Calculated properties

Crystal	Symmetry	Theory	Volume [Å³ per atom]	experiment
ZrSiGe	Pm, no. 6	SevenNet-l3i5 (machine-learned potential)	18	-
Cd2SiGeP4	I-4	SevenNet-0 (machine-learned potential)	22	-
PbCaSrBaSe4	P2/m, no. 10	PBEsol	30	-
AgBiF4	P4/mmm	WC	15	-
Pd2HfP2	P-3m1, no. 164	PBEsol	16	-
Pt6Co5W	Cmmm, no. 65	r2SCAN+rVV10	14	-
KScTi2O6	C2/c	MACE-MPA-0 (machine-learned potential)	16	-
SnRb2BrCl5	I4mm, no. 107	r²SCAN	30	-
CrHf2Si2	P4/mbm, no. 127	r²SCAN	16	-
Pt2BaP	Fddd, no. 70	OFR2	26	-
ordered Cd0.2Hg0.8S0.4Se0.6	I-4m2, no. 119	r²SCAN	28	-
Ta2ZrC3	I4/mmm, no. 139	PBEsol	11	-
BAl3N2As2	Cm	PBEsol	14	-
FeGa2Al6	P-62m	SevenNet-l3i5 (machine-learned potential)	16	-
AlIr6Nb2Si3	I4mm, no. 107	r²SCAN	14	-
HfAgKS3	Cmcm, no. 63	PBEsol	22	-
ScPO4	Cmcm	LDA	11	ScPO4 (I41/amd): volume 10.43 Å³/atom (diffraction)
ordered Ga0.2Al0.8P0.2As0.8	Imm2, no. 44	PBEsol	22	-
AlCoAg2S4	C2, no. 5	PBEsol	20	-
InK2CsF4	Cm, no. 8	PBEsol	22	-
AgSbOS	P4/nmm, no. 129	SevenNet-l3i5+D3(BJ) (machine-learned potential)	17	-
ordered In0.5Ga0.5As0.5P0.5	P1, no. 1	HSE06	25	-
Au6RuHf2	C2/m, no. 12	PET-OMat-S (machine-learned potential)	18	-
ordered CrTi2Ta0.5Nb0.5N4	C2/m, no. 12	r²SCAN	10	-